Calculated properties

According to r²SCAN, TaAgCu in P4/nmm (-1% uniaxial strain along [100]) has an electronic DOS in a window of about ±0.2 eV centered on the Fermi energy of 0.382 states/eV per atom, a total energy per atom referenced to zero strain of 1.042 meV per atom and a σ_uniaxial (tensile > 0) of -2.152 GPa.
At the rev-vdW-DF2 level, HgGaBr4 in P-1 (+4.5% biaxial strain in the (001) plane) shows a total energy per atom referenced to zero strain of 6.150 meV per atom and an average in-plane stress (σxx + σyy)/2 (tensile > 0) of 0.654 GPa.
According to GGA-PBEsol, orthorhombic Ag5 Ni1 Pt4 in Pmmm (constrained to the Co5Pt4Ni lattice) has an electronic DOS in a window of about ±0.2 eV centered on the Fermi energy of 0.762 states/eV per atom.
At the vdW-DF2 level, monoclinic Ba2 H3 N3 Sr4 in C2/m (+1.5% biaxial (010) strain at constant perpendicular cell length) shows an effective mass of electrons of 0.59 m_e.
According to MACE-MPA-0 (machine-learned potential), monoclinic Cu3 Ni2 Ru1 in Pm has a formation energy per atom of 0.1 eV/atom.
According to GGA-PBEsol, orthorhombic Cd1 O3 Ti1 in Pnma (-1.6% [001] uniaxial strain) has an orientationally averaged effective hole mass (harmonic average) of 4.814 m_e, a median photon energy hν for optical transitions of 4.703 eV, a total energy per atom referenced to zero strain of 2.160 meV per atom and a σ_uniaxial (tensile > 0) of -3.777 GPa.
At the MN15-L level, Co7In in Fm-3m (at 2.5 GPa) shows an electronic DOS in a window of about ±0.2 eV centered on the Fermi energy of 1.272 states/eV per atom, a DOS spin polarization near EF of -79.15 % and a maximum spin magnetic moment on a single atom of 2.015 Bohr magnetons.
At the r²SCAN level, La6IrO12 in R-3 (+3% biaxial strain in the (0001) plane) shows a total magnetic moment per atom of 0.2 μB per atom.
According to GGA-PBEsol, Mg2ZnHgTe4 in Amm2 has a volume of 32 Å³/atom.
According to rSCAN, palmierite-type Ba3Nb2O8 in R-3m has an effective mass of electrons of 0.45 m_e.
According to r²SCAN, rosiaite-type PbSb2O6 ((0001)-plane biaxial strain: -3%) has a unit-cell parameter a of 5.158 Å, a lattice constant c of 5.597 Å, a density of 7.039 g/cm³, a mean NN distance of 2.041 Å, a shortest Sb nearest-neighbour distance of 1.977 Å and a maximum first-shell Sb–neighbour separation r_max of 1.977 Å. Measurements on unstrained PbSb2O6 (hexagonal, P-31m) find a = 5.298, c = 5.375 Å (X-ray diffraction).
At the r²SCAN level, orthorhombic Ge2 Pd1 in Cmce shows a volume of 17 Å³/atom.
According to r²SCAN, rhombohedral Li3 S3 Sb1 in R-3 (+2% biaxial (0001) strain at constant perpendicular cell length) has an orientationally averaged effective hole mass (harmonic average) of 0.858 m_e, a total energy per atom referenced to zero strain of 3.235 meV per atom and an average in-plane stress (σxx + σyy)/2 (tensile > 0) of 1.214 GPa.
According to HSE03, β-WB in Cmcm (-1.2% biaxial strain in the (001) plane) has a volume of 10 Å³/atom. Experimentally, unstrained WB (I41/amd) has a volume of 10.27 Å³/atom (diffraction).
At the GGA-PBEsol level, monoclinic Ag2 Al1 Ga1 O4 in C2/m shows a mean distance d_avg of the 6 nearest atoms from the Al site of 1.939 Å.
According to r2SCAN+D3(BJ), rhombohedral WS2 (+1% [1-100] uniaxial strain) has a calculated smallest valence-to-conduction band gap at the same k-point of 1.904 eV. In experiments on unstrained WS2 (3R, R3m), the smallest direct gap is 2.06 eV (77 K, A exciton transition energy, exciton binding not added).
At the HSE level, trigonal Au2 Ba3 P4 Zn2 in P-3m1 (at a pressure of 4 GPa) shows a calculated VBM–CBM gap of 0.0 eV.
According to PET-OMAD-S+D3(BJ) (machine-learned potential), orthorhombic Bi1 Cl6 N1 S2 in Immm has a volume of 24 Å³/atom.
According to GGA-PBEsol, tetragonal Ni1 Os1 Sc2 in P4/mmm has a volume of 16 Å³/atom.
According to HSE, trigonal Al2 As1 In4 P5 in P3m1 ((0001)-plane biaxial strain: -0.8%) has a lattice strain perpendicular to the (0001) planes of 0.446 %.
According to HSE, rhombohedral O8 V2 Zn3 in R-3m ((0001)-plane biaxial strain: +2%) has a lattice strain perpendicular to the (0001) planes of -1.540 %.
According to AM05, tetragonal Li2 Mg1 S4 Sn1 in I-4 (remark: doubtful: it includes the strain energy of another functional's geometry) has a formation energy per atom of -1.0 eV/atom.
According to GGA-PBEsol, ZnP2 in Pna21 has an effective mass of electrons of 0.48 m_e.
At the MACE-MPA-0 (machine-learned potential) level, orthorhombic O5 Pb2 Ti2 in Pmmm shows a formation energy per atom of -2.2 eV/atom.
According to GGA-PBEsol, tetragonal Cs2 F4 Ni1 in I4/mmm has a transverse wave speed cT in a polycrystalline solid of 1.760 km s⁻¹ and a θD from the mean sound velocity of 223.3 K.
According to vdW-DF-C09, hexagonal Cs1 Nb1 S2 in P-6m2 has a formation energy per atom of -1.5 eV/atom.
At the r²SCAN level, triclinic Co1 H4 K2 O10 S2 in P-1 shows a reflectance at 589 nm of 5.572 %, an index of refraction at 589 nm of 1.618, an absorption index k at 589 nm of 0.006, an index of refraction at 193 nm of 1.795 and an absorption index k at 193 nm of 0.047.
According to GGA-PBEsol, tetragonal Fe5 Ni3 Pd1 Pt1 in P4mm has an electronic DOS in a window of about ±0.2 eV centered on the Fermi energy of 0.708 states/eV per atom, a DOS spin polarization near EF of -50.61 %, a maximum spin magnetic moment on a single atom of 2.789 Bohr magnetons, an E_MCA (positive: easy axis, negative: easy plane) of 0.336 meV per atom, an E_MCA/V (easy axis positive) of 4.536 MJ/m³ and an orbital moment m_orb of the most strongly magnetic element of 0.060 Bohr magnetons.
At the GGA-PBEsol level, tetragonal V5 Zr4 in I4/mmm (ferromagnetic (001) planes stacked antiferromagnetically) (remark: doubtful) shows a maximum spin magnetic moment on a single atom of 0.588 Bohr magnetons.
According to r²SCAN, cubic Co2 Mn1 in Fd-3m has a formation energy per atom of -0.1 eV/atom.
At the GGA-PBEsol level, orthorhombic Al1 Ga2 N4 Sc1 in Pmm2 shows a K0 of 176 GPa.
According to r²SCAN, Ba2CoAgN in P4/mmm has an electronic DOS in a window of about ±0.2 eV centered on the Fermi energy of 0.445 states/eV per atom, a Voigt–Reuss–Hill shear modulus of 30.22 GPa, an E_VRH of 77.72 GPa, an elastic constant C11 of 101.9 GPa, an elastic constant C12 of 25.48 GPa and an elastic constant C13 of 22.99 GPa.